Measurements on Al0.8In0.2N (alloy, P63mc) find a band gap of 4.44 eV (film, in the basal plane, 300 K, spectroscopic ellipsometry). When InAl4N5 (I-4, no. 82) is calculated with DFT-HSE06, the calculated energy band gap is 4.02 eV. When NaCa3Zr4N8 (R-3m, no. 166) is calculated with DFT-r2SCAN, the B0 is 162 GPa. When the (1 0 -1) face of Fe3Al3Si2 (P1, no. 1) is calculated with DFT-r2SCAN (remark: on the first side of (10−1), with the saddle 0.38 eV below the gas), the r2SCAN activation energy for NH3 dissociation from the gas phase is 0.00 eV. When YGe3 (P-62m) is calculated with DFT-r2SCAN, the ρ is 5.45 g/cc, the crystal binding energy relative to isolated atoms is 4.29 eV atom⁻¹ and the total DOS at the Fermi energy is 0.227 per eV per atom. We ran DFT-r2SCAN on Hf6Hg4C5 (P-3m1) and found that its net magnetization is 0.00 μB per atom. We ran DFT-r2SCAN on CaNb3O6 (Immm, no. 71) and found that its net magnetization is 0.00 μB per atom. We ran band alignment in G0W0 (on r2SCAN's bands) on the (0001) surface of RbScO2 (P63/mmc) and found that its IP (G0W0, most stable surface) is 2.58 eV and its G0W0 electron affinity is -3.42 eV. We ran r2SCAN+rVV10 on Mg2ZnCrN4 (I-42m) and found that its net magnetization is 0.00 μB per atom. We ran DFT-r2SCAN on La5PdTe4 (I4/m, no. 87) and found that its V/N is 33.3 Å³/atom. We ran rev-vdW-DF2 on Ta2Bi (P4/nmm, no. 129) and found that its enthalpy of formation is 0.05 eV atom⁻¹. We ran DFT-r2SCAN on LuY3Cu4Mg12S20 (Pmm2, no. 25) and found that its ρ is 3.72 g/cc, its decomposition energy (negative if stable) is 47 meV/atom and its crystal binding energy relative to isolated atoms is 4.39 eV atom⁻¹. When Li8Ba3Ca3Si4N12 (P2, no. 3) is calculated with DFT-r2SCAN, the V/N is 12.2 Å³/atom.